According to DFT-LDA, FeB-type ZrGe (at 2 GPa) has a cell volume per atom of 18 Å^3/atom.
According to PET-OMAD-S (machine-learned potential), tetragonal Mo2B (I4/mcm) has a cell volume per atom of 12 Å^3/atom. In the lab, Mo2B (I4/mcm) shows a volume of 12.15 Å³/atom (diffraction).
At the rev-vdW-DF2 level, MgIn2S4 (P63mc) (+0.5% uniaxial strain along [1-100]) shows a cell volume per atom of 24 Å^3/atom. In experiments on unstrained MgIn2S4 (Fd-3m), the volume is 21.80 Å³/atom (diffraction).
According to DFT-LDA, Zr2TiVS8 (P-3m1) (at 2 GPa) has a cell volume per atom of 18 Å^3/atom.
At the DFT (r2SCAN) level, ordered InSb0.5As0.5 (P-6m2) (at 4 GPa) shows a cell volume per atom of 24 Å^3/atom.
At the DFT (PBEsol) level, Pt5Co2Mn (Cmmm) shows a cell volume per atom of 14 Å^3/atom.
According to MACE-MPA-0 (machine-learned potential), V5Mn6Si (Cmmm) has a cell volume per atom of 12 Å^3/atom.
At the r²SCAN+D3(BJ) level, CS2 (P4_2/mnm) (at 0.5 GPa) shows a cell volume per atom of 25 Å^3/atom.
According to DFT (PBEsol), PbSnInMg (P4mm) has a cell volume per atom of 26 Å^3/atom.
According to SOGGA, Ag5SbS4 (C2/m) (+1% [100] uniaxial strain) has a cell volume per atom of 19 Å^3/atom. As measured, unstrained Ag5SbS4 (Cmc21) has a volume of 20.80 Å³/atom (diffraction).
At the DFT-LDA level, ordered Zn0.25Hg0.75S (P-43m) shows a cell volume per atom of 23 Å^3/atom.
At the r²SCAN+rVV10 level, CH3Cl (Cmc2_1) (at 6 GPa) shows a cell volume per atom of 9 Å^3/atom.
According to MACE-MPA-0 (machine-learned potential), YGe2 (Cmcm) has a cell volume per atom of 22 Å^3/atom.
At the DFT (r2SCAN) level, akimotoite (MgSiO3) (-1.5% [1-100] uniaxial strain) shows a cell volume per atom of 9 Å^3/atom. Experiment gives unstrained MgSiO3 (R-3) a volume of 8.75 Å³/atom (diffraction).
According to PET-OMat-S (machine-learned potential), RhW2Ta (Fm-3m) has a cell volume per atom of 16 Å^3/atom.
At the hybrid DFT (HSE06) level, ZnAgSbO4 (I-4) shows a cell volume per atom of 17 Å^3/atom.
According to DFT (r2SCAN), Ta3NbW2Ru2 (Pmm2) has a cell volume per atom of 16 Å^3/atom.
According to PET-OMAD-S (machine-learned potential), ZrAg2Rb2Se4 (C222) has a cell volume per atom of 29 Å^3/atom.
At the vdW-DF3-opt1 level, Pt3TcO6 (Cmmm) (under biaxial strain of -3% in the (010) plane) shows a cell volume per atom of 11 Å^3/atom.
According to PET-OMAD-S (machine-learned potential), Ti2BiNaO6 (R3) (under biaxial strain of -1.2% in the (0001) plane) has a cell volume per atom of 11 Å^3/atom.
According to DFT (PBEsol), Ni4Pt4Fe5 (I4/m) (at 4 GPa) has a cell volume per atom of 12 Å^3/atom.
According to DFT (r2SCAN), TaCrSr2O6 (P4/mbm) (non-spin-polarized) has a cell volume per atom of 12 Å^3/atom.
According to hybrid DFT (HSE06), AgZrSi2 (P4/nmm) has a cell volume per atom of 17 Å^3/atom.
According to DFT (r2SCAN), ZrMgTe2 (P6_3/mmc) (at 1 GPa) has a cell volume per atom of 25 Å^3/atom.